DFT results

Calculations on cadmium dissolved at low concentration in cubic V8C7 (P4332, #212) with r2SCAN yield a solution energy of Cd relative to its pure element of 4.26 eV, a solution energy of Cd at the solubility limit of 4.26 eV and a ΔV_rel(Cd) of 6.1 Å3.
With r2SCAN, we obtain for the (041) surface plane of orthorhombic Zr2Cu2Si3 (Cmcm, #63) a work function Φ of 3.8 eV.
With RPBE, we obtain for the (11-20) surface plane of trigonal Ti2Ta3Mo4 (P-3m1, #164) a RPBE-calculated adsorption energy E_ads for CO of -1.952 eV.
With r²SCAN+rVV10, against HSE06's band edges, we obtain for an O atom occupying a N lattice site in monoclinic Ca5Si2N6 (C2/m, #12) a depth of the donor charge transition level from the CBM of 0.29 eV and a deepest defect level measured from the nearest band edge of 0.29 eV.
Calculations on orthorhombic Ti3Sn2O10 (Cmm2, #35) with r²SCAN+rVV10 yield a single-particle level of the hole polaron measured from the VBM of 0.97 eV and an EST(h⁺) of 0.20 eV.
With a hybrid's calculation of manganese's light (HSE06 ΔSCF on r²SCAN+U's structure, scaled to measurement), we obtain for olivine lithium magnesium phosphate a Mn²⁺ photoluminescence (PL) energy of 1.915 eV.
With r²SCANh, we obtain for Ag4Ga3Cr(SO4)8 (C2/m) (remark: the magnetic order is undecided) a magnetization M of 0.1 μB per atom.
With r2SCAN, we obtain for hexagonal Rb2Se2 (P-62m, #189) a rigidity modulus of 7 GPa and a Young's modulus E of 19 GPa.
With r2SCAN, we obtain for the (001) surface of Zr3GaN (Cmcm) a surface formation energy of 2.1 J/m^2.
Calculations on tetragonal Cd4TeSe2S (I-42m, #121) with r²SCAN+rVV10 yield a volume per atom of 29 Å3/atom.
With r2SCAN, we obtain for L10-ordered MnIr a crystal density of 15.14 g/cc, an energy relative to competing phases of -132 meV per atom, an atomisation energy per atom of 5.65 eV/atom and a N(EF) of 0.47 per eV per atom.
With r2SCAN, we obtain for the (10-12) surface plane of trigonal Ta4MoC4 (P3m1, #156) a surface formation energy of 2.3 J/m^2.